## BiSbSe2Te, sheet, two layers, turned 180°, Se over Te
r²SCAN+D3(BJ) results
remark: doubtful
ionization energy: 5.4 eV

## ThAg2 in P6/mmm
AM05 results
density of states within about 0.4 eV of the Fermi level: 0.673 states/eV per atom

## AlGaPAs in R3m, 1/1 superlattice
MACE-MPA-0 (machine-learned potential) results
formation energy: -0.5 eV/atom

## HfNbCN in P3m1
r2SCAN results
density: 10.82 g/cm³
mean distance to the nearest neighbour: 2.234 Å
lattice constant a: 3.116 Å
lattice constant c: 5.429 Å
mean distance from Hf to its 6 nearest neighbours: 2.270 Å

## WS2, two-dimensional crystal, double layer, interlayer rotation 180°, S at the W top site
LDA results
electron affinity: 4.2 eV

## wurtzite GaP
HSE06@PBE results
calculated band gap: 2.0 eV
measured: GaP (P63mc): band gap = 2.19 eV (nanostructure, film, 10 K, photoluminescence excitation)

## MoS2, two-dimensional crystal, two monolayers stacked with a 180° twist, sulfur above sulfur
PBE results
ionization energy: 5.7 eV

## cubic BaTiO3
PET-OMat-S (machine-learned potential) results
volume: 13 Å³/atom
measured: volume = 12.86 Å³/atom (diffraction)

## Li2AgAuPd2O4 in Pmm2, 1/1 superlattice
SevenNet-0 (machine-learned potential) results
formation energy: -0.7 eV/atom

## TiRuRhCo in Pmmm
rSCAN results
density of states within about 0.4 eV of the Fermi level: 1.060 states/eV per atom

## TaNbGa6 in Cmme, 2 + 2 superlattice
PBEsol results
density of states within about 0.4 eV of the Fermi level: 0.227 states/eV per atom

## A15 Nb3Au
PET-MAD-S 1.6 (machine-learned potential) results
volume: 18 Å³/atom
measured: volume = 17.73 Å³/atom (diffraction)